{"formula": "ordered MgS0.5Se0.5", "sg": "P4/mmm", "case": "+1.5% uniaxial strain along [110]", "xc": "r²SCAN", "hole effective mass (harmonic mean over directions) [m_0]": 0.449, "strain energy [meV/atom]": 1.449, "uniaxial stress σ (positive in tension) [GPa]": 1.637}
{"formula": "ordered Ge0.25Si0.75C", "sg": "P3m1", "case": "+0.75% biaxial strain in the (0001) plane", "xc": "GW (G0W0@PBEsol)", "calculated energy gap [eV]": 2.78}
{"formula": "Ca2AlTaO6", "sg": "P4/mmm", "xc": "DFT-LDA", "remark": "doubtful", "hole effective mass (harmonic mean over directions) [m_0]": 1.166}
{"formula": "cubic strontium titanate", "case": "-1% uniaxial strain along [001]", "lab value": "unstrained SrTiO3 (cubic perovskite, Pm-3m): smallest direct gap 3.75 eV (Γ-Γ)", "xc": "GGA-PBEsol", "calculated E_g (direct) [eV]": 2.149}
{"formula": "ordered YSc2.5In0.5N4", "sg": "Cmmm", "case": "+1.5% shear strain between [010] and [001]", "xc": "HSE", "calculated energy gap [eV]": 1.47}
{"formula": "Ba2SrTi3O9", "sg": "Cmmm", "case": "+0.8% uniaxial strain along [100]", "xc": "GGA-PBEsol", "remark": "doubtful: the result may have an error that comes from the set-up or the analysis", "conduction-band effective mass [m_0]": 0.57}
{"formula": "ordered Hf0.5Ti0.5C", "sg": "P4/mmm", "xc": "PET-OMat-S (machine-learned potential)", "arithmetic mean of the Voigt and Reuss shear moduli [GPa]": 159.8, "aggregate Young's modulus Y (VRH) [GPa]": 390.2, "single-crystal elastic constant C11 [GPa]": 444.5, "single-crystal elastic constant C12 [GPa]": 145.4, "single-crystal elastic constant C13 [GPa]": 110.0, "single-crystal elastic constant C33 [GPa]": 478.5}
{"formula": "LiAuS", "sg": "Fddd", "lab value": "volume 18.69 Å³/atom (153 K, diffraction)", "xc": "GGA-PBE", "average volume per atom [A^3/atom]": 19.4}
{"formula": "Au4MnO4", "sg": "I-42m", "case": "+0.75% uniaxial strain along [001]", "xc": "GGA-PBE", "magnetization M [μB per atom]": 0.08}
{"formula": "Hf5N5O2", "sg": "C2/m", "case": "-1.5% uniaxial strain along [010]", "xc": "vdW-DF2", "density of states N(E) averaged over approximately E_F ± 0.4 eV [states/eV per atom]": 0.114, "strain energy [meV/atom]": 3.916, "uniaxial stress σ (positive in tension) [GPa]": -6.815}
{"formula": "platinum diselenide", "case": "freestanding sheet, +1% uniaxial strain in its plane, at right angles to a shortest lattice vector", "xc": "LDA (VWN)", "hole effective mass (harmonic mean over directions) [m_0]": 2.704}
{"formula": "ordered In0.5Al0.5As0.5Sb0.5", "sg": "P3m1", "case": "+1.5% biaxial strain in the (10-10) plane, other dimensions held", "xc": "SevenNet-0 (machine-learned potential)", "strain energy [meV/atom]": 4.485, "average in-plane normal stress (+ tensile, − compressive) [GPa]": 1.542}